Crystal & Space group & Case & Functional & Remark & Result & experimental value \\
\hline
ScCa$_{2}$BiO$_{6}$ (scandium calcium bismuth oxide) & R3, #146 & - & DFT-LDA & - & orientationally averaged effective hole mass (harmonic average) 2.813 m_0 & - \\
KCdSbBr$_{3}$Cl$_{3}$ & P1, #1 & - & PET-OMAD-S (machine-learned potential) & - & S-wave velocity of the polycrystalline material 1.153 km s⁻¹; θ$_{D}$ from the mean sound velocity 120.7 K & - \\
Nb-Pt-Au compound Nb$_{2}$PtAu & P4/mmm, #123 & lattice parameters set to Nb$_{2}$PtNi values & r²SCAN & - & average nearest-neighbor distance ⟨d$_{NN}$⟩ 2.752 Å; average Au-site bond length (12 nearest neighbors) 2.779 Å & - \\
MgPb$_{3}$SeTe$_{3}$ & R3m, #160 & - & GGA-PBEsol & - & mean atomic volume 38.6 Å³ per atom & - \\
BaMgPH & P6$_{3}$mc, #186 & (0001) plane strained biaxially by -2% & r²SCAN & - & lattice strain perpendicular to the (0001) planes 1.375 % & - \\
IrGa & P63/mmc & - & rSCAN & - & mean atomic volume 15.7 Å³ per atom & IrGa (Pm-3m): volume 13.55 Å³/atom (diffraction) \\
TiN (titanium nitride) & - & - & GFN1-xTB (tight binding) & - & mean atomic volume 9.2 Å³ per atom & volume 9.49 Å³/atom (diffraction) \\
Ta-Nb-Au-In compound TaNb$_{2}$Au$_{6}$In$_{3}$ & Cmmm, #65 & - & HSEsol & - & DOS near E$_{F}$ (about ±0.4 eV) 0.336 states/eV per atom & - \\
orthorhombic-II HfO$_{2}$ & - & - & r²SCAN & - & ⟨ε$_{∞}$⟩ 5.317; directionally averaged long-wavelength refractive index 2.306 & HfO2 (phase not stated): electronic permittivity 4 (refractive index squared), refractive index 1.95 (infrared) \\
CoBi$_{2}$O$_{6}$ (cobalt bismuth oxide) & P$\bar{3}$1m, #162 & - & r2SCAN+rVV10 & - & DOS near E$_{F}$ (about ±0.2 eV) 0.266 states/eV per atom; degree of spin polarisation around E$_{F}$ -93.60 %; largest single-site spin moment (m$_{max}$) 2.705 Bohr magnetons & - \\
LiK$_{2}$BiBr$_{6}$ (lithium potassium bismuth bromide) & R3, #146 & - & r²SCAN & - & theoretical bandgap energy 3.60 eV & - \\
P$_{2}$Se$_{3}$ & P$\bar{3}$m1, #164 & lattice parameters set to As$_{2}$Se$_{3}$ values & HSE03 & - & theoretical min. direct gap 0.791 eV & - \\
LaSnSbS$_{6}$ & P312, #149 & - & r²SCAN & without LO-TO splitting & highest-frequency Γ mode without LO–TO splitting 341 cm^-1 & - \\
TiNb2 & Cmmm & - & r²SCAN & without LO-TO splitting & highest-frequency Γ mode without LO–TO splitting 231 cm^-1 & - \\
Cd-Ni-Ga compound CdNi$_{2}$Ga & P4/mmm, #123 & - & HSE & - & θ$_{D}$ from the mean sound velocity 311.2 K & - \\
In3ScO6 & R-3 & - & DSH & - & theoretical bandgap energy 4.50 eV & - \\
Al$_{5}$C$_{3}$N & P6$_{3}$mc, #186 & - & evGW0@r2SCAN & - & theoretical min. direct gap 2.564 eV & - \\
TiNbRu4Al2 & P4/mmm & - & r²SCAN & - & mean atomic volume 14.2 Å³ per atom & - \\
Mg-V-Fe compound MgVFe$_{4}$ & F$\bar{4}$3m, #216 & lattice parameters set to MgTiFe$_{4}$ values & GGA-PBEsol & doubtful & minimum optical phonon frequency ω$_{min}$ at the Γ point (imaginary modes negative) 166.7 cm^-1 & - \\
Ag$_{4}$Cl$_{3}$Br & I$\bar{4}$2m, #121 & - & DFT-LDA & doubtful: it includes the strain energy of another functional's geometry & formation energy -0.41 eV atom⁻¹ & - \\
SiGe & Cm & at 3 GPa & HISS+SOC & - & theoretical bandgap energy 1.17 eV & Si0.5Ge0.5 (alloy, amorphous): optical gap 1.43 eV (film, hydrogenated a-Si,Ge:H, about 50 at.% Ge, magnetron sputtered, Tauc plot) \\
TiSnPtS$_{6}$ (titanium tin platinum sulfide) & R3, #146 & - & rVV10 & - & minimum optical phonon frequency ω$_{min}$ at the Γ point (imaginary modes negative) 29.07 cm^-1 & - \\
InAl$_{2}$N$_{3}$ (indium aluminum nitride) & P$\bar{3}$m1, #164 & +1.6% uniaxial deformation along [11$\bar{2}$0], cell otherwise fixed & r²SCAN & - & average nearest-neighbor distance ⟨d$_{NN}$⟩ 2.094 Å; minimum first-shell distance around In 2.277 Å; longest In bond length in the first coordination shell 2.277 Å & - \\
RbK2ScCl6 & R-3 & uniaxially strained by +1.5% along [11-20], zero transverse strain & DFT-LDA & - & theoretical min. direct gap 4.064 eV & - \\